Simulation summary

Within rVV10, As incorporated on the Se sublattice (site 5 of 5) in ZrHf4S5Se5 (Cm, no. 8) (1 in 10) is found to have an energy of substitution of 2.04 eV.

A (010)-oriented surface of TaKO3 (C2/c, no. 15) (10.6 Å film) was studied in HSE06, where its electron affinity (EA) equals 2.13 eV.

Within r²SCAN, ZnCu2Au (Pmmm, no. 47) is found to have an a of 2.784 Å, a b-axis lattice constant of 3.487 Å, a lattice parameter c of 5.578 Å, a calculated density of 11.94 g/cm3, an average nearest-neighbor distance of 2.595 Å and a minimum nearest-neighbour distance of 2.556 Å.

A (001)-oriented surface of AuCsTeSe2 (C2/c, no. 15) (3.6 Å film) was studied in r²SCAN, where its electron affinity (EA) equals 2.98 eV.

Y6Ge2As3Se (P-1, no. 2) was studied in r²SCAN, where its near-Fermi-level density of states (DOS, window half-width ≈ 0.4 eV) equals 0.332 states/eV per atom.

A neutral C vacancy (next to 2 Nb, 3 Ta and 1 Ti) in Ta3Nb2TiC6 (P-1) (24-atom cell) was studied in r²SCAN, where its near-Fermi-level density of states (DOS, window half-width ≈ 0.4 eV) equals 0.314 states/eV per atom.

Na substituting for Ca in CaCd2 (P63/mmc) (1 in 12) was studied in HSE06, where its energy of substitution equals 0.65 eV.

Within r²SCAN, the (11-20) surface of InAl3P2Sb2 (R3m) (8.4 Å film) is found to have an electron affinity (EA) of 4.03 eV.

The neutral Te vacancy (next to 3 Ag and 3 Sb) in AgSbTe2 (P-3m1, no. 164) (36-atom cell) was studied in r²SCAN, where its mean outward NN displacement Δr around the defect equals -0.692 Å and its largest host-atom relaxation distance equals 2.600 Å.

Within r2SCAN+D3(BJ), NaC (Immm) is found to have a V/N of 17.2 A^3/atom. As measured, it has a volume of 18.05 Å³/atom (diffraction).

Within optPBE-vdW, Au substituting for Ni in Ta3Ni (Pm-3n) (1 in 8) is found to have an energy of substitution of 0.20 eV.

Within MACE-MPA-0 (machine-learned potential), Ba2SrAg (Pnma) is found to have a V/N of 47.0 A^3/atom.

Al5NiRu4 (P4/mmm, no. 123) was studied in PBEsol, where its near-Fermi-level density of states (DOS, window half-width ≈ 0.4 eV) equals 0.623 states/eV per atom.

Within r2SCAN-L, Cu substituting for Ru (site 2 of 5) in Ru5Ni3 (P3m1) (5% Cu) (remark: doubtful: the cells may be in different spin or electronic states, so their differences needn't come from the stated change) is found to have a near-Fermi-level density of states (DOS, window half-width ≈ 0.4 eV) of 1.239 states/eV per atom.

Within PBEsol, a (110)-oriented surface of Sr2Si (Pnma, no. 62) (8.6 Å film) is found to have a surface formation energy of 0.65 J m-2.

Hg substituting for Ga in YCoGa (P31m) (1 in 9) was studied in r²SCAN (remark: doubtful: the cells may differ in a second way, such as a distortion that only some of them made, so their differences needn't come from the stated change), where its energy of substitution equals 0.80 eV.

A (11-20)-oriented surface of Cu4ScP2 (R-3m, no. 166) (3.9 Å film) was studied in r2SCAN+rVV10, where its near-Fermi-level density of states (DOS, window half-width ≈ 0.2 eV) equals 0.475 states/eV per atom.

Within HSE06, AgHg2GaS2Se2 (Cm) is found to have a formation energy from the elements of -0.38 eV per atom.

Within HSE06, a neutral O interstitial in PtPdGe (P4/nmm, no. 129) (24-atom cell, from the pure elements) (remark: doubtful: it includes the strain energy of another functional's geometry) is found to have an E_form of 0.26 eV.

Within PET-MAD-S 1.6 (machine-learned potential), a (100)-oriented surface of Ag2Pd5 (C2/c, no. 15) (12.3 Å film) is found to have a surface formation energy of 1.79 J m-2.

Sn substituting for Se (site 1 of 4) in 4Hc-TaSe2 (P63mc) (1 in 24) was studied in r2SCAN+D3(BJ), where its a equals 3.433 Å, its lattice parameter c equals 25.35 Å, its average distance from the impurity site to the 3 nearest atoms equals 2.907 Å and its volume change per atom equals -1.974 %.

AlV3 (P4/mmm, no. 123) was studied in HSE06, where its near-Fermi-level density of states (DOS, window half-width ≈ 0.4 eV) equals 0.529 states/eV per atom.

A sheet of Sb2S2Te (R3m) (1 layer) was studied in r2SCAN+D3(BJ), where its formation energy from the elements equals -0.19 eV per atom.

A 2D form of ZrS2 (R-3m, no. 166) (1 layer) was studied in LDA, where its ionization energy equals 6.49 eV. In experiments on ZrS2 (P-3m1), the ionisation energy is 6.9 eV (single crystal, (001) face, photoemission threshold).